{"formula": "K3Ga3SeS2Te3", "sg": "P1", "xc": "rVV10", "remark": "without LO-TO splitting", "highest zone-center phonon [cm-1]": 278}
{"formula": "Mg3Hg2ZnSe6", "sg": "P3m1", "xc": "DFT-PBEsol", "remark": "without LO-TO splitting", "highest zone-center phonon [cm-1]": 315}
{"formula": "CdPSeO2", "sg": "C2/m", "xc": "HSE06+D3", "remark": "without LO-TO splitting", "highest zone-center phonon [cm-1]": 1083}
{"formula": "Sr2PdCu", "sg": "R3m", "xc": "DFT-HSE06", "remark": "without LO-TO splitting", "highest zone-center phonon [cm-1]": 184}
{"formula": "BaInAu2Zn", "sg": "I-4m2", "xc": "DFT-HSE06", "remark": "without LO-TO splitting", "highest zone-center phonon [cm-1]": 131}
{"formula": "LuRh2PtB", "sg": "P4/mmm", "xc": "PET-OMat-S (machine-learned potential)", "remark": "without LO-TO splitting", "highest zone-center phonon [cm-1]": 587}
{"formula": "TaPd2", "sg": "Immm", "case": "+3.6% biaxial strain parallel to (001), zero out-of-plane strain", "xc": "DFT-PBEsol", "remark": "without LO-TO splitting", "highest zone-center phonon [cm-1]": 190}
{"formula": "Tl2PdCl3Br", "sg": "Amm2", "case": "+1.6% [001] uniaxial strain", "xc": "DFT-PBEsol", "remark": "without LO-TO splitting", "highest zone-center phonon [cm-1]": 327}
{"formula": "PdNiIn2", "sg": "Fm-3m", "xc": "BEEF-vdW", "remark": "without LO-TO splitting", "highest zone-center phonon [cm-1]": 144}
{"formula": "AuCu", "sg": "I41/amd", "xc": "DFT-r2SCAN", "remark": "without LO-TO splitting", "highest zone-center phonon [cm-1]": 171}
{"formula": "V2Ni", "sg": "Fmmm", "case": "(010)-plane biaxial strain: -1%", "xc": "DFT-r2SCAN", "remark": "without LO-TO splitting", "highest zone-center phonon [cm-1]": 303}
{"formula": "Al6P5As", "sg": "P3m1", "xc": "PET-OMAD-S+D3(BJ) (machine-learned potential)", "remark": "without LO-TO splitting", "highest zone-center phonon [cm-1]": 477}
{"formula": "W2RuPt", "sg": "Cmmm", "xc": "DFT-PBEsol", "remark": "without LO-TO splitting", "highest zone-center phonon [cm-1]": 224}
{"formula": "ordered GeS0.4Se0.6", "sg": "I4/mmm", "xc": "DFT-PBEsol", "remark": "without LO-TO splitting", "highest zone-center phonon [cm-1]": 212}
{"formula": "CsTlO2", "sg": "R-3m", "case": "(0001)-plane biaxial strain: -0.75%", "xc": "DFT-PBEsol", "remark": "without LO-TO splitting", "highest zone-center phonon [cm-1]": 405}
{"formula": "Ba3Au2Hg2As4", "sg": "P-3m1", "xc": "DFT-r2SCAN", "remark": "without LO-TO splitting", "highest zone-center phonon [cm-1]": 146}
{"formula": "ordered InP0.5As0.25Sb0.25", "sg": "P3m1", "xc": "GFN1-xTB (tight binding)", "remark": "without LO-TO splitting", "highest zone-center phonon [cm-1]": 331}
{"formula": "CdAlPSe", "sg": "R3m", "case": "constrained to the ZnAlPSe lattice", "xc": "DFT (LDA)", "remark": "without LO-TO splitting", "highest zone-center phonon [cm-1]": 480}
{"formula": "SiC", "sg": "P3m1", "case": "-3% [11-20] uniaxial strain", "xc": "PET-OMAD-S (machine-learned potential)", "remark": "without LO-TO splitting", "highest zone-center phonon [cm-1]": 923, "measured": "unstrained SiC (3-layer polytype, F-43m): highest zone-centre phonon 795 cm⁻¹ (Raman)"}
{"formula": "NaAgCdGeSe4", "sg": "I-4", "xc": "DFT-PBEsol", "remark": "without LO-TO splitting", "highest zone-center phonon [cm-1]": 270}
{"formula": "Ag2Sb", "sg": "Fm-3m", "xc": "SevenNet-l3i5 (machine-learned potential)", "remark": "without LO-TO splitting", "highest zone-center phonon [cm-1]": 97}
{"formula": "AlB2-type CaSi2", "case": "at 2.5 GPa", "xc": "DFT (LDA)", "remark": "without LO-TO splitting", "highest zone-center phonon [cm-1]": 448, "measured": "CaSi2 (layered Zintl phase, R-3m) at ambient pressure: highest zone-centre phonon 415 cm⁻¹ (powder, Raman spectroscopy)"}
{"formula": "CaZn3Te4", "sg": "Pm", "xc": "r²SCAN+D3(BJ)-ATM", "remark": "without LO-TO splitting", "highest zone-center phonon [cm-1]": 232}
{"formula": "SrLiSF", "sg": "P4/nmm", "xc": "DFT-PBEsol", "remark": "without LO-TO splitting", "highest zone-center phonon [cm-1]": 465}